First-principles data

rhombohedral LN (No. 161) by WC → theoretical smallest direct gap 3.516 eV [experiment: smallest direct gap 4.3 eV (single crystal, 298 K, direct transition)]
ordered In0.8Al0.2P (No. 160), uniaxial strain ∥ [0001]: +2%, transverse dimensions constant by r2SCAN+rVV10 → theoretical smallest direct gap 1.239 eV [experiment: In0.8Al0.2P (P63mc): band gap 1.8 eV (nanostructure, 300 K, broad cathodoluminescence peak assigned to the shell)]
InAl2N3 (No. 156), constrained to the GaAl2N3 lattice by GW (G₀W₀@PBE) → theoretical smallest direct gap 2.666 eV
InAl5N6 (No. 156), (0001)-plane biaxial strain: -0.8% by DFT-LDA → theoretical smallest direct gap 1.521 eV
Hf4Sn2SiGeO16 (No. 115), uniaxially strained by -1.6% along [110] by DFT (r2SCAN) → theoretical smallest direct gap 3.978 eV
Na3YBr6 (sodium yttrium bromide) (No. 225), at 4 GPa by PBE0@PBE → theoretical smallest direct gap 4.950 eV
Hf2ZrSiO8 (Amm2), on the lattice of Hf2ZrTiO8 by AM05 → theoretical smallest direct gap 3.365 eV
GeSSe, nanosheet by hybrid DFT (HSE06) (remark: doubtful: the step to a band edge, which was taken from another method's bands, may not hold here) → theoretical smallest direct gap 1.463 eV
rutile GeO2 (P42/mnm) by GW (G₀W₀@PBE) → theoretical smallest direct gap 3.648 eV [experiment: band gap 4.68 eV (rutile, 10 K, optical absorption)]
PbSb2S2Te2 (No. 160) by rev-vdW-DF2 (remark: doubtful: the gap is so narrow that the bands may be crossed or inverted) → theoretical smallest direct gap 0.121 eV
cubic diamond (carbon) by rSCAN → theoretical smallest direct gap 5.872 eV [experiment: smallest direct gap 7.3 eV (ultraviolet reflectance with Kramers-Kronig analysis)]
wurtzite aluminium antimonide, (11-20)-plane biaxial strain: +2.4% by HSE06@PBE → theoretical smallest direct gap 1.399 eV [experiment: unstrained AlSb (F-43m): smallest direct gap 2.22 eV (300 K)]